Calculated properties

- Eu3In2P4 (space group Pnnm, orthorhombic): DFT-PBE a 6.569 angstrom, unit-cell parameter b 15.977 angstrom, lattice parameter c 4.304 angstrom; vs measured: a = 6.699, b = 16.097, c = 4.271 Å (90 K, diffraction, on the paper's own axes)
- Pd2Al (space group Pnma, orthorhombic): BLYP a 5.712 angstrom, unit-cell parameter b 4.113 angstrom, lattice parameter c 7.945 angstrom